Crystal	Space group	Functional	Formation energy [eV per atom]	experimental value
CrCaO3	Pnma	r²SCAN	-2.69	-
SnCdO3	Pnma	r2SCAN+rVV10	-1.71	-
beta-GaO2H	Pmn2_1	r2SCAN+rVV10	-1.77	GaO2H (Pnma): formation enthalpy = -1.827 eV/atom (powder, from solubility measurements and heat-capacity entropy)
RuSi4P4	P1	r²SCAN	-0.41	-
C2F4	P2_1/c	rev-vdW-DF2	-1.20	-
Ta2NiBa3O9	P-3m1	r2SCAN+U	-3.14	-
Zn4CdS5	R3m	r2SCAN+rVV10	-0.92	-
BaLiSb	P6_3/mmc	r²SCAN	-1.15	-
TbRh3Be2	P6/mmm	r²SCAN	-0.71	-
NdCu3Fe4O12	Im-3	r2SCAN+U	-1.57	-
Ti4InS8	F-43m	r²SCAN	-1.44	-
Cd4Ga2O7	P63/mmc	r²SCAN	-1.41	-